Calculated properties

TaSnTe4 (space group P2/m) | SevenNet-0 (machine-learned potential) (remark: doubtful: it includes the strain energy of another functional's geometry) | formation energy per atom -0.3 eV/atom
Sb2STe2 (space group R3m) | PET-OMat-S+D3(BJ) (machine-learned potential) | formation energy per atom -0.2 eV/atom
VTiCN (space group P4/mmm) | WC | formation energy per atom -1.3 eV/atom
Mn2Co2O7 (space group Fdd2) | PBE+U | formation energy per atom -1.3 eV/atom
BiSbTe3 (space group R3m) | PBE+D3 (remark: doubtful: it includes the strain energy of another functional's geometry) | formation energy per atom -0.2 eV/atom
CdNiPt2 (space group C2/m) | LDA | formation energy per atom -0.1 eV/atom
Ti2NbN3 (space group I4/mmm) | PET-OMAD-S (machine-learned potential) | formation energy per atom -1.7 eV/atom
NiTi2 (space group Fm-3m) | PBE | formation energy per atom 0.0 eV/atom; vs measured: NiTi2 (Fd-3m): formation enthalpy -0.289 eV/atom (298 K)
GaMg14Li (space group Amm2) | SevenNet-0 (machine-learned potential) | formation energy per atom 0.0 eV/atom
CuTi3 (space group Pm-3n) | LAK | formation energy per atom 0.0 eV/atom
TaLi2PO6 (space group R3) | PBE | formation energy per atom -2.3 eV/atom
cristobalite-type BAsO4 (space group I-4) | PBEsol | formation energy per atom -1.8 eV/atom
BiS2 (space group P-3m1) | PBE+D3(BJ) (remark: doubtful: it relaxed to a cell whose proportions differ from the given one's by over 8%) | formation energy per atom -0.2 eV/atom
InYN2 (space group P-3m1) | LDA (remark: doubtful: it includes the strain energy of another functional's geometry) | formation energy per atom -1.1 eV/atom
PdSe (space group P42/m) | SCAN (remark: doubtful: it includes the strain energy of another functional's geometry) | formation energy per atom -0.4 eV/atom
NiAu2In3 (space group P3m1) | PBEsol | formation energy per atom 0.0 eV/atom
Sn2SeS (space group Pmc21) | rev-vdW-DF2 | formation energy per atom -0.5 eV/atom
CdGeSi2O7 (space group C2) | PBE | formation energy per atom -2.1 eV/atom
GeSiN2O (space group Cc) | SevenNet-l3i5 (machine-learned potential) | formation energy per atom -1.1 eV/atom
YAlO3 (space group I4/mcm) | SevenNet-0 (machine-learned potential) | formation energy per atom -3.3 eV/atom; vs measured: YAlO3 (perovskite, Pnma): formation enthalpy -1813.4 kJ/mol (298 K)
FeAsO4 (space group Cmcm) | PBEsol (remark: doubtful: it includes the strain energy of another functional's geometry) | formation energy per atom -1.2 eV/atom; vs measured: FeAsO4 (P21/c): formation enthalpy -899 kJ/mol, or -1.553 eV/atom (298.15 K, calorimetry)
InB2P3 (space group P-6m2) | optB86b-vdW (remark: doubtful: it includes the strain energy of another functional's geometry) | formation energy per atom 0.2 eV/atom
Hg6S2Se3Te (space group P3m1) | WC (remark: doubtful: it includes the strain energy of another functional's geometry) | formation energy per atom -0.2 eV/atom
HfSiC2 (space group P6_3mc) | PBE | formation energy per atom -0.1 eV/atom
antiperovskite InSc3C (space group Pm-3m) | PBEsol | formation energy per atom -0.7 eV/atom
Bi2Al4AsSb (space group P-42m) | rSCAN | formation energy per atom -0.2 eV/atom
In2PCl (space group R-3m) | PBE | formation energy per atom -0.3 eV/atom
ZnCdSn2O4 (space group P4/mmm) | AM05 | formation energy per atom -0.9 eV/atom
IrCu2NiAl4 (space group Pmm2) | r2SCAN (remark: doubtful: it includes the strain energy of another functional's geometry) | formation energy per atom -0.6 eV/atom
NiDyAs2 (space group P4/nmm) | PBE | formation energy per atom -0.9 eV/atom
AlGaIn4N6 (space group P3m1) | PBE (remark: doubtful: it includes the strain energy of another functional's geometry) | formation energy per atom -0.1 eV/atom
PbSiCSn (space group P3m1) | PET-OMat-S (machine-learned potential) | formation energy per atom 0.5 eV/atom